Calculated properties

* AlAsHNa [P6_3mc], at 6 gigapascals: PBE0 (remark: without LO-TO splitting) ω_max(Γ) 1769 1/cm
* SC16 GaAs [Pa-3]: GFN1-xTB (tight binding) (remark: without LO-TO splitting) ω_max(Γ) 230 1/cm; vs measured: GaAs (F-43m): highest zone-centre phonon 269.1 cm⁻¹ (polycrystal, 295 K, micro-Raman)
* InP, -1.5% (110) biaxial strain: r2SCAN meta-GGA (remark: without LO-TO splitting) ω_max(Γ) 305 1/cm; vs measured: unstrained InP (zinc blende (B3), F-43m): highest zone-centre phonon 306.9 cm⁻¹ (confocal micro-Raman)
* CdF6Si [R-3]: PET-MAD-S 1.6+D3(BJ) (machine-learned potential) (remark: without LO-TO splitting) ω_max(Γ) 705 1/cm
* Ti4NbS5Se5 [P3m1]: rVV10 (remark: without LO-TO splitting) ω_max(Γ) 356 1/cm
* MgPb2SnTe4 [C2/m], at 3 GPa: HSE06 hybrid DFT (remark: without LO-TO splitting) ω_max(Γ) 195 1/cm
* Ca3SbBrCl2 [P4/mmm]: GAM (remark: without LO-TO splitting) ω_max(Γ) 230 1/cm
* Au2INa3 [P4/mmm]: DFT (PBEsol) (remark: without LO-TO splitting) ω_max(Γ) 187 1/cm
* Ga3P2Sb [I-4m2]: r2SCAN meta-GGA (remark: without LO-TO splitting) ω_max(Γ) 353 1/cm; vs measured: Ga3P2Sb (alloy, F-43m): highest zone-centre phonon 335 cm⁻¹ (film, Raman scattering)
* Cu2TiZr [P4mm], in the unit cell of HfZrCu2: DFT (PBEsol) (remark: without LO-TO splitting) ω_max(Γ) 239 1/cm
* CsSnH [Ama2]: PET-MAD-S 1.6 (machine-learned potential) (remark: without LO-TO splitting) ω_max(Γ) 1595 1/cm
* Ga5Al3N8 [P3m1]: DFT (PBEsol) (remark: without LO-TO splitting) ω_max(Γ) 820 1/cm
* Cd4MgSe4Te [Imm2]: PET-OMat-S (machine-learned potential) (remark: without LO-TO splitting) ω_max(Γ) 278 1/cm
* Cr2F6Sr [P-31m]: DFT (PBEsol) (remark: without LO-TO splitting) ω_max(Γ) 402 1/cm
* CsAgMgTe2 [I-4m2], -1.5% uniaxial strain along [100]: PBEsol+D3(BJ)-ATM (remark: without LO-TO splitting) ω_max(Γ) 264 1/cm
* Al5Ti2Zr [I4/mmm]: DFT (PBEsol) (remark: without LO-TO splitting) ω_max(Γ) 335 1/cm